Compound & Symmetry & System & Theory & Remark & Result \\
\hline
Ba$_{24}$PoTe$_{15}$O$_{72}$ & P3m1 & - & HSE06 hybrid DFT & - & theoretical band gap E$_{g}$ 3.36 eV \\
Cd$_{2}$TeS & Pna2$_{1}$ & (010) surface plane & r²SCAN+rVV10 & - & specific surface energy 0.42 J m-2 \\
Zn$_{11}$BeTi$_{24}$O$_{60}$ & Imm2 & - & r2SCAN meta-GGA & - & mass density 3.74 g/cm3; energy above the convex hull of competing phases 128 meV per atom; cohesive energy (E$_{coh}$) 5.97 eV/atom \\
Fe4Ti2O9 & P-3 & - & r2SCAN meta-GGA & the magnetic order is undecided & magnetic moment per atom 0.53 μB/atom \\
ZrPd$_{4}$Au$_{4}$ & I4/mmm & - & r2SCAN meta-GGA & - & average volume per atom 16.6 Å³/atom \\
NiCu$_{3}$ & Pm$\bar{3}$m & Fe$_\text{i}$ & r2SCAN meta-GGA & with the framework broken & binding energy E$_{b}$ of one inserted Fe atom -3.97 eV \\
Zr8O2N & P-3m1 & (0001) surface & r2SCAN meta-GGA & - & specific surface energy 1.45 J m-2 \\
LiNi$_{3}$O$_{4}$ & Pm$\bar{3}$m & - & r²SCAN+U & the magnetic order is undecided & magnetic moment per atom 0.21 μB/atom \\
LaMgAl$_{4}$ & P6/mmm & - & r2SCAN meta-GGA & - & average volume per atom 21.3 Å³/atom \\
SrSn & Cmcm & - & r²SCAN+rVV10 & - & elastic shear modulus 24 GPa; E 60 GPa \\
LaAlGe$_{2}$O$_{7}$ & P2$_{1}$/c & - & DD-r²SCANH with spin-orbit coupling & - & theoretical band gap E$_{g}$ 6.95 eV \\
Ca$_{3}$Pd$_{2}$Bi$_{3}$ & Cmcm & - & r²SCAN+rVV10 & - & elastic shear modulus 27 GPa; E 70 GPa \\
CdGa$_{4}$P$_{4}$S & R3m & (11$\bar{2}$0) surface plane & r²SCAN+D3 & - & VBM depth below vacuum (semi-local functional) 5.53 eV; depth of the conduction band minimum below the vacuum level in semilocal DFT 3.61 eV \\
Sr$_{2}$Ag$_{2}$Al & Fdd2 & (111) surface plane & DFT (PBEsol) & - & specific surface energy 0.69 J m-2 \\
Te$_{2}$O$_{3}$F$_{2}$ & P$\bar{1}$ & (101) surface plane & r²SCAN+rVV10 & - & specific surface energy 0.43 J m-2 \\
NaGdTiO4 & Pbcm & - & r²SCAN+U+rVV10 & - & elastic shear modulus 54 GPa; E 140 GPa \\
Ca2ZnAs2 & Cmc21 & (021) surface & r2SCAN meta-GGA & may be polar & specific surface energy 0.84 J m-2 \\
Sn$_{5}$Te$_{6}$ & R$\bar{3}$m & - & r²SCAN+rVV10 & - & magnetic moment per atom 0.00 μB/atom \\
BaGaSi & P$\bar{6}$m2 & - & r2SCAN meta-GGA & - & magnetic moment per atom 0.00 μB/atom \\
AuAl$_{7}$W$_{12}$O$_{48}$ & P1 & - & r2SCAN meta-GGA & - & theoretical band gap E$_{g}$ 1.02 eV \\
ScZr$_{3}$O & Pm$\bar{3}$m & He$_\text{i}$ & r2SCAN meta-GGA & - & binding energy E$_{b}$ of one inserted He atom -2.31 eV; relaxation volume of one He interstitial 5.7 Å³; change in the cell's net magnetic moment due to a single helium interstitial 0.00 μ_B \\
LuAM (LuAM) & - & - & an estimate of Ce³⁺'s light (r²SCAN+U ΔSCF and a learned potential's force constants) & - & Ce(III) luminescence Stokes shift (est.) 0.20 eV; estimated PL linewidth of each Ce(III) doublet component at room temperature 186 meV \\
Ba$_{2}$Pd$_{3}$In$_{5}$ & Ibam & - & r2SCAN meta-GGA & - & theoretical band gap E$_{g}$ 0.00 eV \\
Pr3HoO6 & Ia-3 & - & r2SCAN meta-GGA & - & mass density 6.69 g/cm3; energy above the convex hull of competing phases 22 meV per atom \\